Compound	Symmetry	Case	Method	Remark	Result	experiment
HfZrV2Sn2	Cmcm	-	vdW-DF3-opt2	doubtful: it includes the strain energy of another functional's geometry	energy of mixing from HfVSn and ZrVSn in the I4/mmm structure 0.339 meV/atom	-
tetragonal Ga5SbAs4	I-4, tetragonal	-	MACE-MPA-0 (machine-learned potential)	-	elastic constant C44 43.08 GPa; Poisson's ratio (Hill average) 0.279; Vickers hardness (empirical estimate) 4.401 GPa; longitudinal speed of sound in a polycrystal 4.293 km/s; transverse speed of sound in a polycrystal 2.377 km/s; elastic Debye temperature 270.4 K	-
LiAg3TiS4	P-43m	-	MS-B86bl	-	hole mass (harmonic mean over directions) 0.708 m_e	-
α-cristobalite AlPO4	-	-	DFT (r2SCAN)	-	volume 14.7 Å³/atom	AlPO4 (P3121): volume = 12.89 Å³/atom (diffraction)
rhombohedral RbBrCl2	R-3m, rhombohedral	-	DFT (r2SCAN)	-	electron effective mass 1.15 m_e	-
CaSnO3	Cmcm	+1% uniaxial strain along [100]	GW (G0W0 from PBEsol)	-	calculated smallest direct gap 4.118 eV	-
monoclinic SnGe4Se6	C2/m, monoclinic	-	hybrid DFT (HSE06)	-	energy of mixing from Sn5Se6 and Ge5Se6 in the C2/m structure -26.98 meV/atom	-
orthorhombic perovskite BiInO3	Pna21, orthorhombic	(001)-plane biaxial strain: +2.4%, cell clamped out of plane	DFT (r2SCAN)	-	mean distance to the nearest neighbour 2.167 Å; shortest distance from In to its first shell of neighbours 2.154 Å	-
pyrite-type SiO2	Pa-3, cubic	-	hybrid DFT (HSE06)	-	highest zone-centre vibration of the computed cell 843.4 cm⁻¹	-
tetragonal HfZrO4	I41/a, tetragonal	-	DFT (r2SCAN)	-	density 8.301 g/cm³; mean distance to the nearest neighbour 2.052 Å; lattice constant a 5.066 Å; lattice constant c 10.40 Å; mean distance from Hf to its 4 nearest neighbours 2.046 Å; mean distance from Zr to its 4 nearest neighbours 2.082 Å	-
rhombohedral Tl2Ga2Se3Te	R3m, rhombohedral	-	HSE06+D3(BJ)	-	formation energy -0.34 eV/atom	-
Ge3Sn2C3	Fmm2	-	DFT (r2SCAN)	-	lowest optical phonon at the zone centre (negative if imaginary) 113.6 cm⁻¹	-
triclinic MoV4	P-1, triclinic	-	DFT (r2SCAN)	-	calculated band gap 0.00 eV	-
monoclinic Be3Zn3S2Se4	Cm, monoclinic	-	SevenNet-l3i5 (machine-learned potential)	-	lowest optical phonon at the zone centre (negative if imaginary) 59.42 cm⁻¹	-
orthorhombic GaAsO4	Cmmm, orthorhombic	-	DFT (r2SCAN)	-	volume 9.5 Å³/atom	GaAsO4 (P3121): volume = 13.61 Å³/atom (173 K, diffraction)
tetragonal TiAu2Zn	P4/mmm, tetragonal	in the ScAu2Zn lattice	hybrid DFT (HSE06)	-	calculated band gap 0.00 eV	-